MACE-MPA-0 (machine-learned potential) gives Hf3P2S3 in P-62m (remark: without LO-TO splitting) an ω_max(Γ) of 366 cm^-1.

revPBE+D3(BJ) gives TlBiI4 in Cmmm (remark: without LO-TO splitting) an ω_max(Γ) of 125 cm^-1.

PET-MAD-S 1.6 (machine-learned potential) gives In6GaSb2As5 in R3m (remark: without LO-TO splitting) an ω_max(Γ) of 252 cm^-1.

PET-OMat-S+D3(BJ) (machine-learned potential) gives Ga5Al3As2Sb6 in Pm (remark: without LO-TO splitting) an ω_max(Γ) of 347 cm^-1.

SevenNet-0 (machine-learned potential) predicts that Co3Cu5 in P2/m (remark: without LO-TO splitting) has an ω_max(Γ) of 247 cm^-1.

EAM (force field) predicts that TiW in Cmmm (+1.5% [010] uniaxial strain) (remark: without LO-TO splitting) has an ω_max(Γ) of 284 cm^-1.

PET-OMat-S (machine-learned potential) gives Ta5MoC3N3 in Imm2 (remark: without LO-TO splitting) an ω_max(Γ) of 755 cm^-1.

rigid-ion Morse (force field) predicts that Zn4GeSiO8 in I-4 (remark: without LO-TO splitting) has an ω_max(Γ) of 897 cm^-1.

RPBE gives Ge3Si in P-3m1 (remark: without LO-TO splitting) an ω_max(Γ) of 374 cm^-1.

PET-OMat-S (machine-learned potential) gives Al3AsS3 in R3m (remark: without LO-TO splitting) an ω_max(Γ) of 291 cm^-1.

DFT-PBE predicts that WC-type CrC in P-6m2 (-1% biaxial strain in the (0001) plane) (remark: without LO-TO splitting) has an ω_max(Γ) of 617 cm^-1.

SevenNet-0 (machine-learned potential) predicts that Cu2Zn3O5 in R3m (remark: without LO-TO splitting) has an ω_max(Γ) of 478 cm^-1.

MACE-MPA-0 (machine-learned potential) predicts that Pt2PdNiSi4 in Pm (remark: without LO-TO splitting) has an ω_max(Γ) of 390 cm^-1.

DFT (LDA) gives BaSrTi2O6 in R3m (remark: without LO-TO splitting) an ω_max(Γ) of 816 cm^-1.

DFT (LDA) predicts that CuScCl2Br2 in Cm (remark: without LO-TO splitting) has an ω_max(Γ) of 327 cm^-1.

rigid-ion Morse (force field) predicts that SnSiO4 in Cmmm (under biaxial strain of +1% in the (010) plane) (remark: without LO-TO splitting) has an ω_max(Γ) of 921 cm^-1.

DFT-PBE gives wurtzite HgTe in P63mc (remark: without LO-TO splitting) an ω_max(Γ) of 125 cm^-1. Experiment gives HgTe (zinc blende, F-43m) a highest zone-centre phonon of 116 cm⁻¹ (film, 1.5 K, resonant Raman scattering).

CHGNet 0.3.0 (machine-learned potential) predicts that AlBN2 in P3m1 (+1.2% [0001] uniaxial strain) (remark: without LO-TO splitting) has an ω_max(Γ) of 935 cm^-1.

WC gives LiPdAl2 in Fm-3m (remark: without LO-TO splitting) an ω_max(Γ) of 449 cm^-1.

SevenNet-0 (machine-learned potential) gives Sn2ZrTiO6 in I4mm (remark: without LO-TO splitting) an ω_max(Γ) of 800 cm^-1.

PET-OMAD-S (machine-learned potential) predicts that GeSn2SSe2 in P3m1 (remark: without LO-TO splitting) has an ω_max(Γ) of 201 cm^-1.

PET-OMat-S (machine-learned potential) gives DyY in Pm-3m (remark: not the ground state; without LO-TO splitting) an ω_max(Γ) of 116 cm^-1.

PBE+D3 predicts that CaF2 in Fm-3m (remark: without LO-TO splitting) has an ω_max(Γ) of 315 cm^-1. Measurements on it find a highest zone-centre phonon of 320 cm⁻¹ (fluorite, Raman spectroscopy).

DFT-PBE predicts that Sc2O2S in I4/mmm (remark: without LO-TO splitting) has an ω_max(Γ) of 606 cm^-1.

DFT-PBEsol gives SbGa2PAs2 in Imm2 (remark: without LO-TO splitting) an ω_max(Γ) of 319 cm^-1.

MACE-MPA-0 (machine-learned potential) gives KZn4BiO3 in P-6m2 (remark: without LO-TO splitting) an ω_max(Γ) of 539 cm^-1.

PET-OMat-S (machine-learned potential) predicts that SbGaNAs in Pm (remark: without LO-TO splitting) has an ω_max(Γ) of 703 cm^-1.

DFT-PBE predicts that CuNiSn in I4/mmm (remark: without LO-TO splitting) has an ω_max(Γ) of 219 cm^-1.

SevenNet-0 (machine-learned potential) predicts that HfTiO4 in P-4m2 (remark: without LO-TO splitting) has an ω_max(Γ) of 664 cm^-1.

PET-OMat-S (machine-learned potential) predicts that K4AgCl5 in Immm (remark: without LO-TO splitting) has an ω_max(Γ) of 181 cm^-1.

MACE-MPA-0 (machine-learned potential) predicts that CdMgCl4 in I-4 (remark: doubtful: it relaxed to a cell whose proportions differ from the given one's by over 8%; without LO-TO splitting) has an ω_max(Γ) of 312 cm^-1.

DFT-PBEsol predicts that GaAl3N4 in Pm (+2% biaxial strain in the (010) plane) (remark: without LO-TO splitting) has an ω_max(Γ) of 703 cm^-1.